DFT results

r²SCAN gives NbNi₂CoAl₂ (space group Pmma, orthorhombic) a volume of 12.4 Å³ per atom. HSE predicts that CaFeOS (space group Cmc2₁, orthorhombic) has a volume of 17.9 Å³ per atom. Measurements on CaFeOS (P63mc) find a volume of 17.29 Å³/atom (293 K, diffraction). MACE-MPA-0 (machine-learned potential) predicts that Mn3Fe3PdNi (space group Cmme) has a volume of 12.8 Å³ per atom. rev-vdW-DF2 gives PtNb₂Se₆ (space group C2/m, monoclinic) (P = 3 GPa) a volume of 20.6 Å³ per atom.